Simulation summary

r2SCAN run on Pt₇NiSi₈ (space group Pm, No. 6) finished: density = 11.64 g/cm³, energy above competing phases = 4 meV/atom, cohesive energy = 5.77 eV/atom, states at Fermi level = 0.24 per eV per atom
r2SCAN run on ordered K₀.₅Na₀.₅InO₂ (space group R-3m, No. 166) finished: density = 5.51 g/cm³, energy above competing phases = 2 meV/atom, cohesive energy = 4.11 eV/atom
r2SCAN run on ScTiB₂O₆ (space group P-1, No. 2), (121) surface finished: surface energy = 0.9 J/m2
vdW-DF-cx run on Mg₈GeSb (space group P4mm, No. 99) finished: net moment = 0.0 μB/atom
r2SCAN run on RbPO3 (space group P-421c), (001) surface finished: surface energy = 0.3 J/m2
r2SCAN run on half-Heusler titanium nickel stannide finished: bulk modulus = 137 GPa; vs measured: bulk modulus = 124.9 GPa
r2SCAN run on Co₇Mn (space group Fm-3m, No. 225) finished: theoretical band gap = 0.0 eV
r2SCAN run on Rh₂Y (space group Fd-3m, No. 227) finished: volume = 18 Å³/atom; vs measured: volume = 17.56 Å³/atom (diffraction)
r2SCAN run on Nb6CuCd (space group Pm-3) finished: energy of formation = 0.1 eV/atom
r²SCAN+U with independent particles and r²SCAN+U's gap, where absorption reaches 1 per μm run on VTiO₃ (space group Pna2₁, No. 33) (remark: by direct transitions alone, 0.12 eV above the indirect gap) finished: photon energy at which absorption reaches 1 per μm = 0.98 eV
r²SCAN+rVV10 run on LaSrKTe₇ (space group Cmcm, No. 63), (010) surface finished: work function = 5.3 eV
fully quasi-harmonic phonons in HSE06 (with r²SCAN's k-mesh correction) run on alpha-PbO2-type germanium(IV) oxide (space group Pbcn, No. 60) finished: mean linear thermal expansion at 300 K in the full quasi-harmonic approximation by HSE06 = 5.1 10⁻⁶/K; vs measured: GeO2 (amorphous): linear thermal expansion coefficient = 7.7 10⁻⁶/K
r²SCAN+U run on Cu₂RaO₄ (space group Cmmm, No. 65) finished: lattice thermal conductivity along a at 300 K by the Boltzmann equation in r2SCAN+U = 24.74 W/(m K), lattice thermal conductivity along b at 300 K by the Boltzmann equation in r2SCAN+U = 3.63 W/(m K), lattice thermal conductivity along c at 300 K by the Boltzmann equation in r2SCAN+U = 4.79 W/(m K), lattice thermal conductivity in its best direction at 300 K by the Boltzmann equation in r2SCAN+U = 24.74 W/(m K), free path beyond which half of the heat is carried at 300 K by the Boltzmann equation in r2SCAN+U = 14.3 nm, mean lattice thermal conductivity with one isotope of each element at 300 K by the Boltzmann equation in r2SCAN+U = 11.18 W/(m K)
r²SCAN+rVV10 run on SnBaRb₂Te₄ (space group P2₁2₁2₁, No. 19) finished: density = 4.75 g/cm³, energy above competing phases = 32 meV/atom, cohesive energy = 3.30 eV/atom
r2SCAN run on barium metatitanate (space group Cmc2₁, No. 36) finished: energy of formation = -3.4 eV/atom; vs measured: BaTiO3 (P4mm): formation enthalpy = -1659.8 kJ/mol (298 K)
r2SCAN run on MgBeBN (space group P-3m1) finished: theoretical band gap = 0.0 eV